Simulation summary

Ge2SiN4 (P21/m), ε_[001] = +3%, uniaxial / DFT-PBE / V/N: 12.1 Å3/atom
Sc2GaAlO6 (R3) / RPBE (remark: doubtful) / mh* (harmonic average over directions): 1.270 m_0
As (P4/mmm) / PBE+D3(BJ) / electronic DOS in a window of about ±0.4 eV centered on the Fermi energy: 0.355 states/eV per atom / ΔE (vs. Pm-3m phase): -2.48 meV per atom
tetragonal SiS2 (I-42d), on the lattice of GeS2 / SevenNet-l3i5 (machine-learned potential) (remark: without LO-TO splitting) / highest optical phonon frequency at Γ: 481 1/cm [measured: unstrained SiS2 (bulk chain structure of edge-sharing tetrahedra, Ibam): highest zone-centre phonon 630 cm⁻¹ (Raman)]
Pt (Fm-3m) / DFT-PBE / c44: 79.67 GPa / ν_VRH: 0.381 / longitudinal acoustic velocity (polycrystalline average): 4.045 km s⁻¹ / vt (polycrystal): 1.776 km s⁻¹ / Debye characteristic temperature from elastic data: 238.7 K [measured: C44 76.5 GPa (single crystal, 300 K), Poisson's ratio 0.39 (298 K, annealed), longitudinal speed of sound 3.96 km/s (298 K), transverse speed of sound 1730 m/s, or 1.73 km/s (293 K), Debye temperature 233 K (approximate value)]
Ti4IrCu3 (P4/mmm) / revPBE / electronic DOS in a window of about ±0.2 eV centered on the Fermi energy: 1.230 states/eV per atom
hexagonal YAlO3 (P63/mmc) / MACE-MPA-0+D3(BJ) (machine-learned potential) / incompressibility: 177 GPa [measured: YAlO3 (GdFeO3-type perovskite, Pnma): bulk modulus 192 GPa (isothermal, from high-pressure compression)]
gray selenium (Se), ε_[11-20] = +3%, uniaxial / PBE+D3(BJ) / lowest Γ-point phonon frequency excluding acoustic modes (imaginary reported as negative): 122.7 1/cm
KBaTiNbO6 (F-43m) / DFT-PBEsol / formation energy: -2.95 eV per atom
LaYTi2Se6 (Fm-3m) / SevenNet-0 (machine-learned potential) / G_Hill: 19.82 GPa / Young's modulus E in the Hill approximation: 52.25 GPa / c11: 106.3 GPa / c12: 18.56 GPa / c44: 10.88 GPa
SiSSe (P3m1) / PBE+D3(BJ) / calculated density: 3.985 g/cm^3 / average nearest-neighbor distance ⟨dNN⟩: 2.375 angstrom / unit-cell edge length a: 3.376 angstrom / length of lattice vector c: 5.874 angstrom / average distance from the Si site to its 6 nearest neighbors: 2.389 angstrom [measured: SiSSe (phase not stated): density 2.67 g/cm³ (orthorhombic, shock-synthesised, X-ray density)]
Ti4CN3 (P4/mmm), +2% uniaxial strain along [001] / PET-OMAD-S (machine-learned potential) / V/N: 9.5 Å3/atom
Ge2N2O (I4/mmm), under an applied pressure of 4.5 GPa / MS2 / electronic DOS in a window of about ±0.2 eV centered on the Fermi energy: 0.079 states/eV per atom
In2GaAlO6 (P-6m2), -1.5% biaxial strain in the (0001) plane / DFT (r2SCAN) (remark: doubtful) / mh* (harmonic average over directions): 2.132 m_0
La3YO6 (R-3), under biaxial strain of -1% in the (0001) plane / MACE-MPA-0 (machine-learned potential) / V/N: 17.6 Å3/atom
Si2GeO6 (C222), ε_[100] = -1%, uniaxial / DFT-PBEsol (remark: doubtful) / mh* (harmonic average over directions): 2.774 m_0
WS2 (P63/mmc) / PBE+D3(BJ) / unit-cell edge length a: 3.154 angstrom / length of lattice vector c: 12.13 angstrom / calculated density: 7.882 g/cm^3 / average nearest-neighbor distance ⟨dNN⟩: 2.407 angstrom / d_min(W–first shell): 2.407 angstrom / first-shell W bond distance (max.): 2.407 angstrom [measured: a = 3.154 Å (2H), density 7.5 g/cm³ (hexagonal, 298 K)]
PbBiFeTiO6 (Imm2), under biaxial strain of +3% in the (001) plane / DFT (LDA) / largest on-site spin moment: 4.027 μ_B
InGaAl2P4 (R3m) / DFT-PBEsol / mh* (harmonic average over directions): 0.346 m_0
Li4ZrTiSi2O10 (P4mm), +2.4% biaxial strain parallel to (001), zero out-of-plane strain / DFT-PBEsol / mh* (harmonic average over directions): 1.546 m_0 / strain energy: 10.89 meV per atom / average in-plane normal stress (+ tensile, − compressive): 6.721 GPa
ordered Ge0.5Si0.5O2 (Cmmm) / DFT-PBEsol / average electron effective mass: 0.33 m_0
LuScCl6 (R3) / revPBE (remark: doubtful: it includes the strain energy of another functional's geometry) / formation energy: -2.23 eV per atom
Ca2CdH6 (I4/mmm) / DFT-PBEsol / formation energy: -0.30 eV per atom
Cu5CdO6 (Cm) / MACE-MPA-0 (machine-learned potential) / V/N: 12.4 Å3/atom